Formula & Space group & Case & Theory & Remark & Result & experiment \\
\hline
15R-ZnS & - & -1.5% strain applied along the [1$\bar{1}$00] axis & DSH & - & theoretical smallest direct gap 4.008 eV & unstrained ZnS (sphalerite, F-43m): band gap = 3.7 eV (0 K) \\
orthorhombic ordered Sn$_{0.5}$Si$_{0.5}$O$_2$ & No. 65 & +1% equibiaxial strain in (010) & DD-RSH-CAM & - & theoretical smallest direct gap 5.245 eV & - \\
monoclinic LuTaSe$_4$ & No. 13 & - & HSE03 & - & theoretical smallest direct gap 1.047 eV; hole effective mass (harmonic mean over directions) 0.319 m0; G$_H$ 24.72 GPa; Young's modulus (Voigt–Reuss–Hill average) 65.99 GPa; ν (Hill average) 0.335; longitudinal wave velocity of the polycrystalline aggregate 3.625 km s⁻¹ & - \\
orthorhombic Cd$_3$STe$_2$ & No. 44 & -2% equibiaxial strain in (001) & TASK & - & theoretical smallest direct gap 1.761 eV & - \\
orthorhombic KLi$_2$Sb & No. 59 & - & HSE06 & - & theoretical smallest direct gap 1.463 eV; hole effective mass (harmonic mean over directions) 0.366 m0 & - \\
chalcopyrite ZnSnAs2 & I-42d & -0.8% uniaxial strain along [001] & M08-SO & - & theoretical smallest direct gap 1.913 eV & unstrained ZnSnAs2 (I-42d): band gap = 0.65 eV \\
monoclinic ordered Cd$_{0.25}$Zn$_{0.75}$Se$_{0.75}$Te$_{0.25}$ & No. 8 & -3% strain applied along the [001] axis & MN12-SX & - & theoretical smallest direct gap 1.349 eV & - \\
calcite (CaCO$_3$) & - & - & PBEsol & - & theoretical smallest direct gap 5.097 eV & - \\
Pb4CdSTe4 & R-3m & +0.8% biaxial strain in the (0001) plane & GW (G₀W₀@r2SCAN) & - & theoretical smallest direct gap 1.018 eV & - \\
monoclinic Pb$_2$HgSn$_3$Se$_6$ & No. 12 & - & ωB97X & - & theoretical smallest direct gap 4.883 eV & - \\
monoclinic ordered Cd$_{0.6}$Zn$_{0.4}$S$_{0.2}$Te$_{0.8}$ & No. 8 & - & HSE06 & - & theoretical smallest direct gap 1.584 eV & - \\
tetragonal LiCd$_2$AlS$_4$ & No. 121 & - & HSE06 & - & theoretical smallest direct gap 3.414 eV; hole effective mass (harmonic mean over directions) 0.562 m0 & - \\
monoclinic Al$_2$NP & No. 8 & -3% strain applied along the [100] axis & PBEsol & doubtful: the gap is so narrow that the bands may be crossed or inverted & theoretical smallest direct gap 0.155 eV & - \\
trigonal ordered In$_{0.5}$Al$_{0.5}$N & No. 156 & +1% equibiaxial strain in (11$\bar{2}$0) & PBEsol+D3(BJ) & - & theoretical smallest direct gap 0.908 eV & In0.5Al0.5N (alloy, wurtzite, P63mc): optical gap = 2.56 eV (film, sputtered on sapphire, degenerate n-type 10^20-10^21 cm-3, Burstein-Moss shifted) \\
trigonal SrInP & No. 156 & - & PBEsol & - & theoretical smallest direct gap 0.678 eV & - \\
orthorhombic TiSO & No. 18 & - & r2SCAN+rVV10 & - & theoretical smallest direct gap 0.561 eV & - \\
MgIn2SeSTe2 & P1, #1 & - & HLE17 & - & theoretical smallest direct gap 1.609 eV & - \\
tetragonal Ga$_2$Se$_5$ & No. 87 & - & HSE06 & - & theoretical smallest direct gap 2.371 eV & - \\
K2BaTa2O7 & I4/mmm & on the lattice of K2SrTa2O7 & HSE06 & - & theoretical smallest direct gap 3.866 eV & - \\
SiO2 & Ibam & -1.2% biaxial strain in the (010) plane & HISS & - & theoretical smallest direct gap 8.924 eV & unstrained SiO2 (P42/mnm): optical gap = 8.75 eV (single crystal, 290 K, optical absorption threshold) \\
trigonal Be$_6$S$_5$O & No. 157 & +1.6% (0001) biaxial strain, out-of-plane dimension fixed & r2SCAN+D3(BJ) & - & theoretical smallest direct gap 4.341 eV & - \\
cubic NaLaRuH$_6$ & No. 216 & - & evGW0@r2SCAN & - & theoretical smallest direct gap 4.059 eV & - \\
rhombohedral CaMgSe$_2$ & No. 166 & - & DD-PBE0 & - & theoretical smallest direct gap 3.653 eV & - \\
SrC2 & C2/m & on the lattice of CaC2 & HSE06 & - & theoretical smallest direct gap 3.385 eV & - \\